With BLYP, we obtain for AgAu<sub>3</sub>Cu<sub>3</sub> (I4mm, tetragonal) (remark: doubtful: it includes the strain energy of another functional's geometry) an E<sub>form</sub> of 0.07 eV per atom.

With revPBE0, we obtain for CsNbO<sub>4</sub>Rb<sub>2</sub> (Fmm2, orthorhombic) a theoretical bandgap energy of 5.93 eV.

With WC, we obtain for ordered Hf<sub>0.5</sub>Zr<sub>0.5</sub>Pt<sub>6</sub>In (I4/mmm, tetragonal) a mean density of states in a window of roughly ±0.4 eV centred on E<sub>F</sub> of 0.490 states/eV per atom.

Calculations on scheelite-type calcium molybdenum oxide (I4<sub>1</sub>/a, tetragonal) (+0.8% equibiaxial strain in (100)) with SevenNet-0 (machine-learned potential) yield a strain energy of 0.614 meV per atom and an average in-plane stress (tensile positive) of 0.898 GPa.

Calculations on C<sub>3</sub>I<sub>3</sub>Sb<sub>3</sub> (R-3c, rhombohedral) (under 3 GPa pressure) with r2SCAN+D3(BJ) yield an electron effective mass m* of 0.57 mₑ.

With DFT (r2SCAN), we obtain for Fe<sub>2</sub>GePY (I4mm, tetragonal) (uniaxial strain ∥ [110]: -1.2%) a mean density of states in a window of roughly ±0.2 eV centred on E<sub>F</sub> of 0.536 states/eV per atom, a strain energy of 1.987 meV per atom and an axial stress under uniaxial loading (tensile positive) of -3.436 GPa.

With r2SCAN+rVV10, we obtain for MnSe<sub>4</sub>Sn (P2/m, monoclinic) (up-down-up-down spin configuration) a mean density of states in a window of roughly ±0.4 eV centred on E<sub>F</sub> of 0.226 states/eV per atom and a largest local spin magnetic moment μ<sub>spin</sub> of 3.275 μB.

Calculations on SSeTeZn<sub>3</sub> (Imm2, orthorhombic) (under uniaxial strain of +3% in the [010] direction, other dimensions fixed) with HSE06@PBE yield a theoretical bandgap energy of 1.78 eV.

With LDA+SOC, we obtain for AlNi<sub>4</sub>U (F-43m, cubic) (+1% equibiaxial strain in (001)) a mean density of states in a window of roughly ±0.2 eV centred on E<sub>F</sub> of 1.299 states/eV per atom, a strain energy of 1.846 meV per atom and an average in-plane stress (tensile positive) of 2.249 GPa.

Calculations on Ta5In11 (P4mm) with mBEEF yield a mean density of states in a window of roughly ±0.4 eV centred on E<sub>F</sub> of 0.514 states/eV per atom.

Calculations on CMo<sub>2</sub>PrSi<sub>2</sub> (P4/mmm, tetragonal) (-1.5% equibiaxial strain in (001)) with DFT (r2SCAN) yield a unit cell dimension a of 4.161 Å, a length of lattice vector c of 5.495 Å, a crystallographic density D<sub>x</sub> of 7.000 g/cc, an average distance from each atom to its closest neighbor of 2.303 Å, a shortest Mo–X distance (X in the first shell) of 2.080 Å and a maximum first-shell Mo–neighbour separation r<sub>max</sub> of 2.080 Å. Measurements on unstrained CMo2PrSi2 (P4/mmm) find a = 4.214, c = 5.409 Å (295 K, diffraction).

Calculations on IrNi<sub>12</sub>Rh<sub>3</sub> (Imm2, orthorhombic) with DFT-PBEsol yield a mean density of states in a window of roughly ±0.4 eV centred on E<sub>F</sub> of 1.454 states/eV per atom, a spin polarization near the Fermi level of -45.80 % and a largest local spin magnetic moment μ<sub>spin</sub> of 0.882 μB.

With DFT-PBEsol, we obtain for Hg<sub>2</sub>Se<sub>7</sub>Zn<sub>5</sub> (I-4m2, tetragonal) (remark: without LO-TO splitting) a top zone-centre optical mode of 232 cm⁻¹.

With rVV10, we obtain for Ti3Se2Te4 (P-3m1) a mean atomic volume of 26.0 A^3/atom.

With DFT (LDA), we obtain for O<sub>2</sub>Sc<sub>2</sub>Se (Immm, orthorhombic) a theoretical minimum direct band gap of 2.459 eV.

Calculations on AsAuO<sub>6</sub>Sr<sub>2</sub> (C2/m, monoclinic) with DFT (r2SCAN) yield an orientationally averaged effective hole mass (harmonic average) of 2.911 mₑ.